Computed values

r2SCAN+U+rVV10 predicts that monoclinic CrSbF10 (P2_1/c) has a first-order pressure coefficient of the electronic gap of -27.2 meV/GPa, a calculated hydrostatic deformation potential of the gap (dE_g/dlnV) of 0.47 eV, a calculated derivative of the smallest direct gap with respect to ln V of 0.42 eV, a d ln M/d ln V of -0.03 and a bulk modulus of elasticity of 17.1 GPa.

r2SCAN+rVV10 predicts that C9H6DyN3O7 (P-1) (remark: 4f levels left out) has a first-order pressure coefficient of the electronic gap of 56.0 meV/GPa, a calculated hydrostatic deformation potential of the gap (dE_g/dlnV) of -1.40 eV, a calculated derivative of the smallest direct gap with respect to ln V of -1.03 eV and a bulk modulus of elasticity of 24.9 GPa.

r2SCAN+rVV10 predicts that K4(CO3)2·3H2O (C2/c) has a first-order pressure coefficient of the electronic gap of 117 meV/GPa, a calculated hydrostatic deformation potential of the gap (dE_g/dlnV) of -4.40 eV, a calculated derivative of the smallest direct gap with respect to ln V of -4.98 eV and a bulk modulus of elasticity of 37.5 GPa.

r2SCAN+rVV10 predicts that monoclinic CsLiCeS3 (P2_1/m) has a first-order pressure coefficient of the electronic gap of 24.7 meV/GPa, a calculated hydrostatic deformation potential of the gap (dE_g/dlnV) of -0.67 eV, a calculated derivative of the smallest direct gap with respect to ln V of -0.67 eV and a bulk modulus of elasticity of 27.0 GPa.

r2SCAN meta-GGA gives rhombohedral AuRhF6 (R-3) a first-order pressure coefficient of the electronic gap of 22.9 meV/GPa, a calculated hydrostatic deformation potential of the gap (dE_g/dlnV) of -1.02 eV, a calculated derivative of the smallest direct gap with respect to ln V of -1.02 eV, a d ln M/d ln V of 0.02 and a bulk modulus of elasticity of 44.7 GPa.

r2SCAN+U predicts that triclinic BaFe2(PO4)2 (P1) has a first-order pressure coefficient of the electronic gap of -11.2 meV/GPa, a calculated hydrostatic deformation potential of the gap (dE_g/dlnV) of 0.74 eV, a calculated derivative of the smallest direct gap with respect to ln V of 0.74 eV, a d ln M/d ln V of 0.01 and a bulk modulus of elasticity of 65.8 GPa.

r2SCAN+U gives trigonal NiPtF6 (P-31c) a first-order pressure coefficient of the electronic gap of 2.5 meV/GPa, a calculated hydrostatic deformation potential of the gap (dE_g/dlnV) of -0.16 eV, a calculated derivative of the smallest direct gap with respect to ln V of -1.80 eV, a d ln M/d ln V of -0.04 and a bulk modulus of elasticity of 64.8 GPa.

r2SCAN meta-GGA predicts that monoclinic ordered Mg0.25Zn0.75S (Pm) has a first-order pressure coefficient of the electronic gap of 60.6 meV/GPa, a calculated hydrostatic deformation potential of the gap (dE_g/dlnV) of -4.40 eV, a calculated derivative of the smallest direct gap with respect to ln V of -4.40 eV and a bulk modulus of elasticity of 72.7 GPa.

r2SCAN meta-GGA gives triclinic CuWO4 a first-order pressure coefficient of the electronic gap of -59.5 meV/GPa, a calculated hydrostatic deformation potential of the gap (dE_g/dlnV) of 5.23 eV, a calculated derivative of the smallest direct gap with respect to ln V of 4.79 eV, a d ln M/d ln V of 0.17 and a bulk modulus of elasticity of 87.9 GPa. Measurements on it find a bulk modulus of 139 GPa (triclinic cuproscheelite, high-pressure powder x-ray diffraction).

r2SCAN meta-GGA gives SrCu2GeSe4 (Ama2) a first-order pressure coefficient of the electronic gap of 20.6 meV/GPa, a calculated hydrostatic deformation potential of the gap (dE_g/dlnV) of -0.94 eV, a calculated derivative of the smallest direct gap with respect to ln V of -0.62 eV and a bulk modulus of elasticity of 45.8 GPa.

r2SCAN+rVV10 gives monoclinic K2ZnBr3Cl (P2_1/m) a first-order pressure coefficient of the electronic gap of -35.5 meV/GPa, a calculated hydrostatic deformation potential of the gap (dE_g/dlnV) of 0.50 eV, a calculated derivative of the smallest direct gap with respect to ln V of 0.44 eV and a bulk modulus of elasticity of 14.2 GPa.

r2SCAN+U predicts that trigonal BaMnIrO6 (P312) has a first-order pressure coefficient of the electronic gap of -3.7 meV/GPa, a calculated hydrostatic deformation potential of the gap (dE_g/dlnV) of 0.36 eV, a calculated derivative of the smallest direct gap with respect to ln V of 0.10 eV, a d ln M/d ln V of 0.38 and a bulk modulus of elasticity of 97.8 GPa.